Calculated properties

Y₂S₃ (diyttrium trisulfide) [Fddd, orthorhombic], +2% biaxial strain in (001), no Poisson relaxation | GGA-PBEsol | theoretical lowest direct bandgap: 1.767 eV; vs lab value: unstrained Y2S3 (monoclinic, P21/m): band gap 2.58 eV
YAgSe₂ [C2/m, monoclinic], in the YAgS₂ lattice | DD-RSH-CAM | theoretical lowest direct bandgap: 2.442 eV
C5H5ClIN [P21/m], -2.25% uniaxial strain along [001] | GW (G0W0@r²SCAN) | theoretical lowest direct bandgap: 4.696 eV
C₁₂H₄I₄Se₂S₄ [P1̄, triclinic] | HSE06+D3(BJ) | theoretical lowest direct bandgap: 0.275 eV
KAlTe₂ [P4₂/m, tetragonal], biaxially strained by +1.5% in the (001) plane | M08-SO | theoretical lowest direct bandgap: 4.857 eV
C₁₅H₇Cl₂N₄O₂ [P2₁/c, monoclinic], under 0.5 GPa pressure | r²SCAN+D4 | theoretical lowest direct bandgap: 0.345 eV
Fr₂NiH₄ [I4/mmm, tetragonal], under 1.5 GPa pressure | DD-RSH-CAM | theoretical lowest direct bandgap: 4.731 eV | median ħω of optical transitions: 12.11 eV
hexagonal dilithium peroxide, -4.5% biaxial strain in (101̄0), no Poisson relaxation | ωB97X | theoretical lowest direct bandgap: 10.52 eV | total energy per atom referenced to zero strain: 29.26 meV/atom | average of the two in-plane principal stresses (tension taken as positive): -11.23 GPa; vs lab value: unstrained LiO (P63/mmc): optical gap 3.0 eV (powder, 295 K, UV/Vis diffuse reflectance)
C₂N₄O₄Te₃ [C2/c, monoclinic], under 6 GPa pressure | MN12-SX | theoretical lowest direct bandgap: 0.722 eV
As₂SSe₂ [C2/m, monoclinic], under 2 GPa pressure | r²SCAN+D3(BJ) | theoretical lowest direct bandgap: 0.849 eV
BaSr2Ti3O9 [P4/mmm], +3% biaxial strain in the (100) plane, other dimensions held | HSE06 hybrid DFT | theoretical lowest direct bandgap: 3.399 eV
SnIBr₂ [C2/m, monoclinic], biaxially strained by -3% in the (001) plane | GLLB-SC | theoretical lowest direct bandgap: 3.552 eV